Calculated properties

TPSS gives Mg₃Cd₄HgSe₈ [Pm] (under biaxial strain of +2% in the (010) plane) a computed direct band gap of 0.945 eV.
PBE+U predicts that GdVB₄ [Pbam] has a lattice constant a of 6.039 Å, a b of 11.70 Å and a c lattice constant of 3.482 Å.
rigid-ion Morse (force field) gives K2NiF4-type strontium orthostannate [I4/mmm] (under biaxial strain of +0.75% in the (001) plane) an E_strained − E_unstrained of 1.176 meV atom⁻¹ and a half-trace of the in-plane stress tensor (compression negative) of 1.642 GPa.
PBE0@PBE predicts that Mg₂CdZn₃O₆ [Pmmm] has a computed direct band gap of 3.757 eV.
PBEsol predicts that 6R-calcium disilicide [R3̄m] has a compression modulus of 66 GPa.
PBEsol gives RuCo3Si8 [R-3m] (at 2 GPa) a DOS near EF (about ±0.4 eV) of 0.346 states/eV per atom.
PBE gives InAl₅ [P2/m] (uniaxial [001] strain of +1.2%) a uniaxial stress σ (positive in tension) of 1.489 GPa.
r2SCAN0 predicts that Pb₃HgSe₄ [R3̄m] has a computed VBM–CBM gap of 1.6 eV.
LAK gives PtTl₄ [Im3̄m] (pressure: 1 GPa) a DOS near EF (about ±0.2 eV) of 0.609 states/eV per atom.
PBEsol predicts that CdB₄Ge [Pmmm] (cell parameters taken from CdB₄Si) has a DOS near EF (about ±0.2 eV) of 0.203 states/eV per atom.
PBE predicts that SnSi2O6 [C222] (+3% biaxial strain in the (100) plane, other dimensions held) has an E_strained − E_unstrained of 15.63 meV atom⁻¹ and a half-trace of the in-plane stress tensor (compression negative) of 5.259 GPa.
PET-OMat-S+D3(BJ) (machine-learned potential) gives LiMg₆InO₈ [P4/mmm] an atomic volume of 10 A^3/atom.
PBEsol gives rhombohedral antimony [R3̄m] (under biaxial strain of +1% in the (0001) plane) a frequency of the lowest Γ-point optical mode (negative values denote imaginary frequencies) of 81.74 cm^-1.
AM05 predicts that α-quartz germania (remark: doubtful: it includes the strain energy of another functional's geometry) has a ΔEf of -1.6 eV atom⁻¹. Experiment gives it a formation enthalpy of -537.6 kJ/mol, or -1.857 eV/atom (hexagonal).
SevenNet-l3i5 (machine-learned potential) gives ZrWTi₂O₈ [Pmmm] a G_VRH of 77.65 GPa, a Hill Young's modulus EH of 206.4 GPa, a νH of 0.329, a polycrystalline longitudinal sound velocity of 7.232 km/s, a S-wave velocity of the polycrystalline material of 3.651 km/s and a Debye temperature ΘD from the average sound velocity of 534.6 K.
r2SCAN predicts that In2BSb3 [Imm2] (+2.4% uniaxial strain along [001]) has a lattice constant a of 4.231 Å, a b of 12.84 Å, a c lattice constant of 6.392 Å, a mass density of 5.793 g/cm^3, a ⟨dNN⟩ of 2.493 Å and a shortest B nearest-neighbour distance of 2.294 Å.
PBEsol predicts that ordered W₀.₇₅Mo₀.₂₅O₃ [I4mm] (-2.4% axial strain along [110] at fixed cross-section) has a uniaxial stress σ (positive in tension) of -8.261 GPa.
CHGNet 0.3.0 (machine-learned potential) predicts that cubic tantalum mononitride has an atomic volume of 11 A^3/atom. Experimentally, TaN (P6/mmm) has a volume of 11.28 Å³/atom (diffraction).
r2SCAN gives copper gallium disulfide [P4/mmm] (uniaxial [001] strain of +3%) a frequency of the lowest Γ-point optical mode (negative values denote imaginary frequencies) of 14.26 cm^-1.
PBE gives rhombohedral vanadium(III) oxide a largest on-site spin moment of 1.063 μB. In the lab, it shows an ordered moment of 1.2 μB (for V).
SevenNet-l3i5 (machine-learned potential) gives Hg2Mg4Se5Te [P3m1] an elastic constant C44 of 12.87 GPa, a νH of 0.344, a polycrystalline longitudinal sound velocity of 3.528 km/s, a S-wave velocity of the polycrystalline material of 1.720 km/s and a Debye temperature ΘD from the average sound velocity of 186.5 K.
HSE06@PBE predicts that InGa₃Se₃S [P3m1] (pressure: 1.5 GPa) has a computed direct band gap of 1.378 eV.
LAK gives lithium thioantimonate [I4̄3m] an effective mass of electrons of 1.35 mₑ.
PBEsol predicts that Mo [Fm-3m] has a DOS near EF (about ±0.2 eV) of 1.241 states/eV per atom, a mean carrier speed at the Fermi energy of 5.627 10⁵ m/s and an E − E_bcc of 437.6 meV atom⁻¹.